DFT results

We ran DFT (LDA) on BaTiO3 (Amm2) and found that its calculated band gap Eg is 2.05 eV. When BaTiO3 (P4mm) is measured, the band gap is 3.2 eV (undoped).
We ran DFT-PBE on SrBaZr2O6 (P4/mmm) (+2.25% shear strain between [001] and [100]) and found that its calculated Eg^dir is 3.410 eV.
We ran AM05 on AuZn3 (P-6m2) (on the lattice of AuCu3) and found that its mean density of states in a window of roughly ±0.2 eV centred on EF is 0.205 states/eV per atom and its mean Fermi speed is 10.51 10⁵ m/s.
We ran PET-MAD-S 1.6 (machine-learned potential) on fluorite-type cobalt disilicide (-1% uniaxial strain along [111]) and found that its minimum optical phonon frequency ω_min at the Γ point (imaginary modes negative) is 301.4 1/cm.
When La2YLuO6 (Pm) is calculated with DFT-PBE, the ΔHf is -3.44 eV per atom.
We ran DFT-PBE on NaLiTe2 (P63/mmc) (+0.75% biaxial strain in the (0001) plane) and found that its cell volume per atom is 29.2 Å³/atom.
When an atomically thin sheet of GeGa2Te4 is calculated with DFT-PBEsol, the ⟨dNN⟩ is 2.769 Å, the thickness t measured between outermost atomic centres is 9.990 Å, the cell length a is 4.013 Å and the ⟨dNN⟩ (Ga site, 6-fold coordination) is 2.854 Å.
We ran MACE-MPA-0 (machine-learned potential) on CdHgS2 (P-4m2) (-1.5% biaxial strain in the (001) plane) and found that its cell volume per atom is 26.5 Å³/atom.
We ran vdW-DF-C09 on 1T-tantalum disulfide (P-3m1) (remark: without LO-TO splitting) and found that its ω_max(Γ) is 375 1/cm. Experimentally, TaS2 (2H, P63/mmc) has a highest zone-centre phonon of 404 cm⁻¹ (single crystal, 300 K, Raman spectroscopy).
When PdAuSn8 (C222) (-0.75% biaxial strain in the (001) plane) is calculated with DFT-PBEsol, the cell volume per atom is 23.8 Å³/atom.
When B1 lithium chloride (-2% uniaxial strain along [111]) is calculated with DFT-PBEsol, the calculated Eg^dir is 6.133 eV. As measured, unstrained LiCl (Fm-3m) has a band gap of 9.5 eV (approximate, exciton absorption not clearly separated, optical absorption).
When AgAlSSe (Cc) is calculated with DFT (LDA), the ΔHf is -0.71 eV per atom.
We ran GFN1-xTB (tight binding) on CoNi3Si4 (Pm) (+1.5% biaxial strain in the (010) plane) and found that its total energy per atom referenced to zero strain is 2.162 meV/atom and its mean biaxial stress (tension positive) is 1.707 GPa.
We ran DFT-PBE on cubic perovskite potassium tin iodide (Pm-3m) and found that its calculated Eg^dir is 0.436 eV.
We ran DFT (LDA) on tetragonal tungsten disilicide (I4/mmm) and found that its mean density of states in a window of roughly ±0.2 eV centred on EF is 0.081 states/eV per atom, its GH is 204.8 GPa, its Young's modulus (Voigt–Reuss–Hill average) is 479.8 GPa and its energy per atom referenced to the P6222 structure is -67.73 meV/atom. Measurements on it find a shear modulus of 204 GPa and a Young's modulus of 468 GPa.
When Fe2Co3Ag3 (P4mm) (+0.75% uniaxial strain along [001]) is calculated with r2SCAN+rVV10 (remark: doubtful), the spin polarisation of the electronic states near the Fermi level is -67.43 %.